Calculated properties

formula  symmetry  case  functional  remark  result  experiment
InBi2SbS6  Cm, monoclinic  isolated sheet, thickness of 2 layers  TPSS  doubtful  CBM depth below vacuum 5.17 eV  -
AlInSb2  R3m, rhombohedral  (11-20)-oriented surface, 4.5-Å-thick slab  LDA  -  ionization energy 5.06 eV  -
IrO2  P42/mnm  neutral O vacancy, 24-atom cell  r2SCAN  -  density of states N(E) averaged over approximately E_F ± 0.4 eV 0.461 states/eV per atom  -
WMoS4  P-6m2, hexagonal  Cl_S (next to 3 W), 1/16 substitution  PBE+D3(BJ)  -  computed maximum bandgap in the neighbourhood of the Fermi energy 0.604 eV; computed HOMO-LUMO gap 0.000 eV  undoped WMoS4 (alloy, P63/mmc): band gap = 1.4 eV (photoluminescence at ambient conditions)
Si2GeC  P-4m2, tetragonal  -  GFN1-xTB (tight binding)  -  mean atomic volume 16.3 Å^3/atom  -
CoNiO2  R-3m  F substituting for O, 25% F  r2SCAN  not the ground state; doubtful  density of states N(E) averaged over approximately E_F ± 0.4 eV 0.455 states/eV per atom; DOS spin polarization near E_F -97.55 %; cell spin magnetic moment 9.026 Bohr magnetons; maximum local spin moment 2.521 Bohr magnetons  -
Ga2AlSb3  I-4m2  under -1% of biaxial strain in the (001) plane  r2SCAN  -  computed maximum bandgap in the neighbourhood of the Fermi energy 0.861 eV; computed HOMO-LUMO gap 0.861 eV  -
GaTlSSe  P3m1, trigonal  neutral V_Se (next to 3 Tl), 32-atom simulation cell, with respect to the elemental phases  PBE+D3  doubtful: it includes the strain energy of another functional's geometry  formation energy 0.98 eV  -
AgAl4  P-6m2  Sn substituting for Al (site 3 of 5), 1 in 32  PBEsol  -  substitution energy 0.63 eV  -
ZnGeSn2O6  R3, rhombohedral  -  PBEsol  -  m_h* (harmonic average over directions) 1.878 m_0; isotropic shear modulus μ (Hill approximation) 51.90 GPa; Young's modulus (Voigt–Reuss–Hill average) 140.9 GPa; C11 247.1 GPa; C12 168.2 GPa; C13 118.2 GPa  -
full-Heusler SnMnNi2  -  Sb_Sn, dopant: Sb, 12.5%  PBEsol  -  density of states N(E) averaged over approximately E_F ± 0.4 eV 0.641 states/eV per atom; DOS spin polarization near E_F -25.11 %; cell spin magnetic moment 31.61 Bohr magnetons; maximum local spin moment 3.484 Bohr magnetons  -
ZnGeN2 (zinc germanium dinitride)  R3m, rhombohedral  (11-20)-oriented surface, 9.7-Å-thick slab  PBE  -  average nearest-neighbour interatomic distance 1.865 angstrom; film thickness t from the outermost nuclear positions 8.676 angstrom; shortest nearest-neighbor distance 1.756 angstrom  -
cubic titanium monocarbide  -  Sc_Ti, 1/16 substitution  LDA  -  density of states N(E) averaged over approximately E_F ± 0.4 eV 0.170 states/eV per atom  -
SnSb2Te4  R-3m, rhombohedral  isolated sheet, thickness of 2 layers  LDA  -  computed direct band gap 0.289 eV  -
CdTeMoO6  P-421m  sheet, 1 layer  PBE+D3(BJ)  -  cleavage energy E_cl 0.52 J m-2  -
NbWO4  Cmmm, orthorhombic  N_O (next to 1 Nb and 2 W), dopant: N, 12.5%  PBEsol  doubtful: the cells may differ in a second way, such as a distortion that only some of them made, so their differences needn't come from the stated change  density of states N(E) averaged over approximately E_F ± 0.4 eV 0.393 states/eV per atom  -
GaAuLi2  F-43m, cubic  (110)-oriented surface, 4.4-Å-thick slab  AM05  -  work function φ 2.86 eV  -
GaIn2AsSb2  Imm2, orthorhombic  -  WC  doubtful: it includes the strain energy of another functional's geometry  E_f -0.11 eV per atom  -
MoNb2TiSi8  C222, orthorhombic  Ga_Si (next to 1 Mo, 3 Nb, 9 Si and 1 Ti), 1/16 substitution  PBEsol  -  substitution energy 0.35 eV  -
SnZrS4  P2/m, monoclinic  isolated sheet, layer count 1  r²SCAN+rVV10  doubtful: it includes the strain energy of another functional's geometry  E_f -1.09 eV per atom  -
Sc4Y3N7  R3m, rhombohedral  Zr_Y (site 3 of 3), 1/9 substitution  r²SCAN+D3(BJ)  -  computed maximum bandgap in the neighbourhood of the Fermi energy 0.349 eV; computed HOMO-LUMO gap 0.000 eV  -
Al3Ga2InP5N  Cm, monoclinic  -  SCAN  -  mean atomic volume 19.2 Å^3/atom  -
Hf4CN2  I-4m2  -  PBE  -  density of states N(E) averaged over approximately E_F ± 0.4 eV 0.496 states/eV per atom  -
Al2InP3  P3m1, trigonal  Mg_In, 1/4 substitution  AM05  -  computed maximum bandgap in the neighbourhood of the Fermi energy 1.200 eV; computed HOMO-LUMO gap 0.000 eV  -